{"compound": "HgZn3SeTe3", "space_group": "Pmm2", "method": "HSE06", "calculated Eg [eV]": 1.2}
{"compound": "CaSnSe₂", "space_group": "P4/mmm", "method": "HSE06", "calculated Eg [eV]": 0.0}
{"compound": "YbCo2", "space_group": "Fd-3m", "method": "r²SCAN", "density of states N(E) averaged over approximately EF ± 0.2 eV [states/eV per atom]": 1.422, "spin polarization near EF [%]": -81.09, "maximum site-projected spin moment [Bohr magnetons]": 1.726}
{"compound": "L10 iron platinum", "system": "uniaxially strained by +2% along [100]", "method": "r²SCAN", "cell volume per atom [Å^3/atom]": 14, "measured": "unstrained FePt (P4/mmm): volume 13.70 Å³/atom (diffraction)"}
{"compound": "ordered In₀.₄Al₀.₆P₀.₈As₀.₂", "space_group": "Imm2", "method": "r²SCAN", "cell volume per atom [Å^3/atom]": 23}
{"compound": "CoPt₂Ni", "space_group": "P2/m", "method": "LDA", "net spin moment [μB per atom]": 0.8}
{"compound": "NbRu2Al", "space_group": "Fm-3m", "method": "AM05+SOC", "density of states N(E) averaged over approximately EF ± 0.2 eV [states/eV per atom]": 0.084}
{"compound": "WRu₄Al₃", "space_group": "I4/mmm", "system": "uniaxially strained by -0.75% along [100]", "method": "PBEsol", "remark": "without LO-TO splitting", "top zone-centre optical mode [cm⁻¹]": 374}
{"compound": "ordered LaCo₄Al₀.₅Ga₀.₅", "space_group": "Immm", "method": "SevenNet-l3i5 (machine-learned potential)", "remark": "doubtful: it relaxed to a cell whose proportions differ from the given one's by over 8%", "enthalpy of formation [eV per atom]": -0.2}
{"compound": "Ca₂Ag₃", "space_group": "P-3m1", "method": "WC", "remark": "without LO-TO splitting", "top zone-centre optical mode [cm⁻¹]": 194}
{"compound": "Mg2ZnN2", "space_group": "I4/mmm", "method": "TASK", "calculated Eg^dir [eV]": 1.081}
{"compound": "NiPtAg₂O₄", "space_group": "P2/m", "method": "DSH", "calculated Eg^dir [eV]": 2.551}
{"compound": "ScMoB₂", "space_group": "Amm2", "method": "N12", "cell volume per atom [Å^3/atom]": 11}
{"compound": "SbB₃P₂As₂", "space_group": "P3m1", "system": "cell parameters taken from AlB₃P₂As₂", "method": "SevenNet-l3i5 (machine-learned potential)", "remark": "doubtful: it relaxed to a cell whose proportions differ from the given one's by over 8%", "lowest Γ-point phonon frequency excluding acoustic modes (imaginary reported as negative) [cm⁻¹]": 17.43}
{"compound": "Sr2Sb2O7", "space_group": "Imma", "method": "evGW0@r²SCAN", "calculated Eg^dir [eV]": 4.420}
{"compound": "TiIrRuAl6", "space_group": "P4mm", "method": "HISS", "calculated Eg [eV]": 0.0}
{"compound": "Cs₂PbBrI₃", "space_group": "Immm", "method": "r²SCAN", "lattice parameter a [angstrom]": 5.934, "b [angstrom]": 6.259, "unit-cell parameter c [angstrom]": 19.47, "density [g/cm³]": 4.287, "mean distance to the closest neighbouring atom [angstrom]": 3.311, "average nearest-neighbor distance around Cs (CN = 9) [angstrom]": 4.162}
{"compound": "TiCo5", "space_group": "P-62m", "method": "AM05", "remark": "doubtful", "density of states N(E) averaged over approximately EF ± 0.2 eV [states/eV per atom]": 1.147, "spin polarization near EF [%]": -46.09, "maximum site-projected spin moment [Bohr magnetons]": 1.190}
{"compound": "Sc₂Te₂S", "space_group": "R-3m", "method": "rVV10", "density of states N(E) averaged over approximately EF ± 0.2 eV [states/eV per atom]": 0.129, "arithmetic mean of the Voigt and Reuss shear moduli [GPa]": 21.74, "Young's modulus E in the Hill approximation [GPa]": 53.62, "C11 [GPa]": 79.13, "C12 [GPa]": 19.63, "C13 [GPa]": 14.84}
{"compound": "LaAl", "space_group": "Pm-3m", "system": "cell parameters taken from YAl", "method": "r²SCAN", "remark": "without LO-TO splitting", "top zone-centre optical mode [cm⁻¹]": 249}
{"compound": "RhInBr₆", "space_group": "C2", "method": "N12", "remark": "doubtful", "hole effective mass (harmonic mean over directions) [m_e]": 2.210}
{"compound": "LaRhAs", "space_group": "P6₃/mmc", "method": "r²SCAN", "density [g/cm³]": 7.952, "mean distance to the closest neighbouring atom [angstrom]": 2.720, "lattice parameter a [angstrom]": 4.263, "unit-cell parameter c [angstrom]": 8.404, "average Rh-site bond length (3 nearest neighbors) [angstrom]": 2.461}
{"compound": "Sr₂PtRh₃", "space_group": "R-3m", "method": "rev-vdW-DF2", "density of states N(E) averaged over approximately EF ± 0.2 eV [states/eV per atom]": 0.913}
{"compound": "AlB2-type hafnium diboride", "system": "uniaxially strained by -1% along [1-100]", "method": "PET-OMAD-S (machine-learned potential)", "cell volume per atom [Å^3/atom]": 10, "measured": "unstrained HfB2 (P6/mmm): volume 9.90 Å³/atom (diffraction)"}